Calculated properties

B20 FeSi was studied in HSE (remark: doubtful: the step to a band edge, which was taken from another method's bands, may not hold here), where its computed smallest valence-to-conduction band gap at the same k-point equals 1.421 eV. Measurements on it find a smallest direct gap of 0.07 eV (cubic FeSi (B20), single crystal, 7 K, spectroscopic ellipsometry).
cubic Ti4PdPt3Sn4 [P-43m] (+2.25% shear strain between [110] and [001]) was studied in BLYP, where its computed smallest valence-to-conduction band gap at the same k-point equals 0.689 eV.
Within HSE06@PBE, CsMgF3 [Pm-3m] (+1.6% biaxial strain in the (001) plane) is found to have a computed band gap of 9.0 eV.
tetragonal SnSiC2 [P-4m2] (+3% biaxial strain in the (110) plane) was studied in MACE-MPA-0 (machine-learned potential), where its lowest zone-center optical phonon frequency (negative if imaginary) equals 190.9 cm^-1.
Within WC, tetragonal LaLuAl2O6 [I-42m] is found to have a computed smallest valence-to-conduction band gap at the same k-point of 3.819 eV.
rhombohedral Zn7S4Se3 [R3m] was studied in Stillinger-Weber (force field), where its lowest zone-center optical phonon frequency (negative if imaginary) equals 34.93 cm^-1.
tetragonal Mg3ZnO4 [P4/mmm] (at 5 GPa) was studied in GGA-PBE, where its cell volume per atom equals 10 Å³/atom.
Within GGA-PBE, Ca2Bi2O5 [P21/c] is found to have a hole conductivity effective mass (directional harmonic mean) of 0.947 m₀.
MoReS4 [P-3m1] (at 6 GPa) was studied in DFT-LDA (remark: doubtful), where its D(E) averaged from about 0.4 eV below to about 0.4 eV above EF equals 0.419 states/eV per atom.
trigonal SbCrNbO6 [P321] was studied in PBE+U, where its cell volume per atom equals 12 Å³/atom.
tetragonal Sr3ZrHf2O9 [P4/mmm] was studied in PET-MAD-S 1.6 (machine-learned potential), where its cell volume per atom equals 14 Å³/atom.
Within DFT-LDA, hexagonal LaNi2 [P6/mmm] (on the lattice of LaAg2) is found to have a D(E) averaged from about 0.2 eV below to about 0.2 eV above EF of 1.470 states/eV per atom, a mean Fermi speed of 1.621 10⁵ m/s and a max. atomic spin moment ms of 0.000 μB.
tetragonal Pb2ZrTiO6 [P4/mmm] was studied in LDA+U, where its computed smallest valence-to-conduction band gap at the same k-point equals 2.196 eV.
Within RPBE, Li4GeCS6 [Cm] is found to have a formation energy of -0.7 eV atom⁻¹.
Within EAM (force field), orthorhombic TaW [Amm2] is found to have a cell volume per atom of 17 Å³/atom.
Within GGA-PBEsol, tetragonal Ba2SrHf3O9 [P4/mmm] (remark: doubtful: it includes the strain energy of another functional's geometry) is found to have a formation energy of -3.5 eV atom⁻¹.
fcc Ni was studied in r2SCAN+rVV10, where its cell volume per atom equals 10 Å³/atom. When it is measured, the volume is 10.94 Å³/atom (diffraction).
Within rSCAN, rhombohedral Co3NiSi4 [R3] (+2% biaxial strain in the (11-20) plane) is found to have a D(E) averaged from about 0.2 eV below to about 0.2 eV above EF of 0.392 states/eV per atom.
Hf3SiO8 [Cmmm] was studied in GGA-PBEsol, where its formation energy equals -3.3 eV atom⁻¹.
FeB-type HfSi (+4.5% shear strain between [001] and [010]) was studied in GGA-PBE, where its computed band gap equals 0.0 eV.
orthorhombic Ga4P3N [Amm2] was studied in HSE (remark: doubtful: the step to a band edge, which was taken from another method's bands, may not hold here), where its computed band gap equals 0.0 eV.
hexagonal GeSb4Te7 [P-3m1] was studied in optB88-vdW, where its computed smallest valence-to-conduction band gap at the same k-point equals 0.186 eV.
orthorhombic Co2ZrSnH6 [Amm2] (no spin) was studied in GGA-PBE, where its cell volume per atom equals 9 Å³/atom.
Within GGA-PBEsol, monoclinic Y6ScAlN8 [C2/m] (-1% uniaxial strain along [001]) is found to have a cell volume per atom of 13 Å³/atom.
Within r2SCAN+SOC, rhombohedral TaNb3N4 [R-3m] is found to have a D(E) averaged from about 0.2 eV below to about 0.2 eV above EF of 0.438 states/eV per atom.
Within rVV10, rhombohedral HfZrC2 [R-3m] is found to have a D(E) averaged from about 0.2 eV below to about 0.2 eV above EF of 0.146 states/eV per atom.
rhombohedral Ti2RuFeO6 [R3] was studied in GGA-PBE, where its cell volume per atom equals 11 Å³/atom.
rhombohedral GdCu3Ga7 [R-3c] was studied in PBE+U, where its computed lowest unoccupied minus highest occupied band energy on the Brillouin-zone sampling grid (can exceed the band gap, 0 if smaller than 0.1 eV) equals 0.00 eV.
Within HSE, tetragonal Sr2TiRuO6 [I4/m] is found to have a max. atomic spin moment ms of 1.185 μB.
cubic Fe7Co [Im-3m] (+1.2% biaxial strain in the (001) plane) was studied in EAM (force field), where its cell volume per atom equals 12 Å³/atom.
Within MACE-MPA-0 (machine-learned potential), orthorhombic CoAu2Ag [Pmm2] (remark: without LO-TO splitting) is found to have a highest Γ-point phonon frequency of 168 cm^-1.
K5AgS3 [P-62m] (-1.5% biaxial strain in the (0001) plane) was studied in HSE06@PBE, where its computed smallest valence-to-conduction band gap at the same k-point equals 2.247 eV.